Simulation summary

DFT-r2SCAN run on CaCr2F10 (C2, monoclinic) finished: net spin moment = 0.0 μB/atom
SevenNet-0 (machine-learned potential) run on tetragonal lanthanum dicarbide, at p = 2 GPa finished: lowest ω_opt(Γ) (< 0 if imaginary) = 192.8 1/cm
DFT-PBE run on TiV2Co20Si6 (Fm-3m) finished: volume per atom = 12 A^3/atom
DFT (LDA) run on KHgAs3O6 (R3, rhombohedral) (remark: doubtful) finished: reciprocal of the direction-averaged inverse hole effective mass = 0.910 m0
DFT-r2SCAN run on Ni4AuCuSn2 (R-3m, rhombohedral) (remark: doubtful: it includes the strain energy of another functional's geometry) finished: ΔH_f = -0.1 eV atom⁻¹
DFT-PBEsol run on Ru3Sn2 (R-3m, rhombohedral) finished: ΔH_f = 0.1 eV atom⁻¹
DFT-PBE run on SrTiSi2 (Pmc21, orthorhombic), at p = 8 GPa finished: volume per atom = 20 A^3/atom
DFT-PBEsol run on FeNi7 (Fm-3m, cubic) finished: volume per atom = 10 A^3/atom
SCAN run on orthorhombic perovskite BTO, uniaxially strained by +3% along [010] finished: volume per atom = 13 A^3/atom; vs expt.: unstrained BaTiO3 (Amm2): volume = 12.85 Å³/atom (diffraction)
DFT-PBEsol run on Ga2PN (Ima2, orthorhombic), Ima2 ordering finished: ΔH_f = -0.3 eV atom⁻¹
DFT-PBEsol run on B2Al4PAs5 (Cm, monoclinic) finished: average B-site bond length (4 nearest neighbors) = 2.143 Å
DFT-PBEsol run on Nb2TiVO8 (Cmm2, orthorhombic) finished: DOS near E_F (about ±0.4 eV) = 0.437 states/eV per atom, near-E_F spin polarization = 53.12 %, maximum local spin moment = 1.459 μ_B
DFT-PBEsol run on In2GaAs2Sb (P3m1, trigonal) finished: calculated VBM–CBM gap = 0.0 eV
DFT-PBE run on Os3Si (Fm-3m) finished: volume per atom = 14 A^3/atom
DFT-PBEsol run on ordered Hf0.5Zr0.5O2 (P-4m2, tetragonal), at p = 12 GPa finished: volume per atom = 10 A^3/atom
MACE-MPA-0 (machine-learned potential) run on BaMnSb2 (I4/mmm), +1.5% uniaxial strain along [110], other dimensions held finished: E_strained − E_unstrained = 1.371 meV atom⁻¹, uniaxial stress (+ tensile, − compressive) = 0.931 GPa